Formula, Space group, Case, Functional, Remark, Result, lab value
BaCaTi2O6, Amm2, "neutral V_Ti, 30-atom cell, from the pure elements", SevenNet-0 (machine-learned potential), -, formation enthalpy 11.60 eV, -
NbPO5, P4/nmm, -, LAK, -, cell volume per atom 12.3 Å³/atom, "NbPO5 (P4/n): volume = 11.97 Å³/atom (298 K, diffraction)"
Al6P5As, Pmm2, "neutral H interstitial, 24-atom cell, from the pure elements", DFT-LDA, doubtful: it includes the strain energy of another functional's geometry, formation enthalpy 1.52 eV, -
AgGaO2(11-20) surface, P3m1, 9.3 Å film, DFT-LDA, "doubtful: the cells may differ in a second way, such as a distortion that only some of them made, so their differences needn't come from the stated change", γ_surf -0.20 J/m², -
ZrNbCN(1 1 0) surface, P4/mmm, 9.1 Å film, rSCAN, -, electron work function 2.99 eV, -
HfSi, -, "(100) slab, about 10 Å thick, with Zr for the outermost Hf", r²SCAN, -, electron work function 2.54 eV, -
In4GaSb3As2, Cm, -, r²SCAN, -, formation energy per atom -0.27 eV atom⁻¹, -
Al7P4As3, R3m, "neutral P vacancy (site 2 of 4), 42-atom cell, from the pure elements", PET-OMat-S (machine-learned potential), -, formation enthalpy 3.94 eV, -
PdNi3GeSi(0 1 0) surface, P21/m, 3.8 Å film, GGA-PBE, -, nearest-neighbor distance averaged over all atoms 2.326 Å; film thickness (nucleus to nucleus) 2.655 Å; separation of the closest pair of atoms 2.298 Å, -
marcasite FeS2, Pnnm, "(010) surface, 13.5 Å film", GGA-PBE, doubtful, nearest-neighbor distance averaged over all atoms 2.199 Å; film thickness (nucleus to nucleus) 12.19 Å; separation of the closest pair of atoms 2.114 Å, -
Fe4Co3Pd, Im-3m, -, GGA-PBEsol, -, DOS near E_F (about ±0.4 eV) 0.932 states/eV per atom; spin polarization P close to the Fermi level -67.00 %; maximum site-projected spin moment 2.819 μB, -
CoCu, P-6m2, -, SevenNet-l3i5 (machine-learned potential), without LO-TO splitting, highest phonon wavenumber at q = 0 (without LO–TO splitting) 294 cm-1, -
VW2N3, R32, "neutral W_V, 24-atom cell, from the pure elements", SevenNet-l3i5 (machine-learned potential), -, formation enthalpy 2.08 eV, -
TiPBr, P3m1, -, DFT-LDA, doubtful: it includes the strain energy of another functional's geometry, formation energy per atom -0.98 eV atom⁻¹, -
Hg2PBr, R3m, "two-dimensional crystal, 2 layers", PBE+D3(BJ), -, nearest-neighbor distance averaged over all atoms 2.579 Å; thickness between the outermost atoms 11.40 Å; mean interlayer spacing ⟨d⟩ 7.353 Å, -
Zn2SiO4-II, -, -, GGA-PBEsol, -, unit-cell parameter a 7.024 Å; lattice parameter c 6.428 Å, "a = 7.007, c = 6.464 Å (diffraction structure refinement)"
MoRu, P-6m2, "(11-20) surface, 9.6 Å film", BLYP, -, electron work function 3.98 eV, -
Ga4P3As, R-3m, "Se substituting for As, 1 in 4", vdW-DF2, doubtful: it includes the strain energy of another functional's geometry, substitution energy 0.22 eV, -
W2SSe3, C2/m, "sheet, 1 layer", DFT-LDA, -, calculated minimum vertical band gap 1.642 eV, -
In5N4As(1 0 0) surface, Imm2, 7.3 Å film, GGA-PBE, -, γ_surf 0.82 J/m², -
YCo4B, P6/mmm, -, GGA-PBE, -, DOS near E_F (about ±0.4 eV) 1.126 states/eV per atom; spin polarization P close to the Fermi level -50.16 %; maximum site-projected spin moment 1.504 μB, "ordered moment = 1.6 μB (powder, for Co, neutron diffraction)"
B2NP, -, "(11-20) slab, about 7 Å thick (on the ordered crystal's own axes), with As for the outermost P", HSE06@PBE, -, electron affinity 4.11 eV, -
ordered Ga0.5Al0.5N(11-20) surface, P3m1, 4.7 Å film, PET-OMAD-S (machine-learned potential), -, γ_surf 2.15 J/m², -
MoPI, P63mc, "two-dimensional crystal, 3 layers", rev-vdW-DF2, -, cleaving energy 1.00 J/m², -
Sr2PbO4-type Cd2SnO4(0 1 0) surface, -, 5.0 Å film, GGA-PBEsol, -, ionisation energy 5.73 eV, -
Be3Ni(1 0 0) surface, I4/mmm, 9.4 Å film, GGA-PBE, -, electron work function 4.67 eV, -
Ga4AlP4As, Cm, -, r²SCAN, -, hole effective mass m_h* harmonically averaged over directions 0.236 m_e, -
β-GaAlO3, C2/m, "(100) surface, 5.9 Å film", WC, -, ionisation energy 7.03 eV, -
Pb6S5Se(1 0 0) surface, C2/m, 6.4 Å film, GGA-PBE, -, nearest-neighbor distance averaged over all atoms 2.689 Å; film thickness (nucleus to nucleus) 4.234 Å; separation of the closest pair of atoms 2.552 Å, -
GaAlAsP, I212121, -, GW (G0W0@PBE), -, calculated energy gap 2.03 eV, -
InN, -, "Cd_In, 5.56% Cd", r²SCAN, "doubtful: the moment doesn't fit the electron count, so bands are partly filled on this k-mesh", net spin magnetisation per cell 0.772 μB; maximum site-projected spin moment 0.082 μB, -
L12 NbRu3, Pm-3m, "neutral Nb_Ru, 32-atom cell", GGA-PBE, -, average outward breathing displacement of the defect's nearest neighbours 0.052 Å; maximum host-atom displacement 0.143 Å, -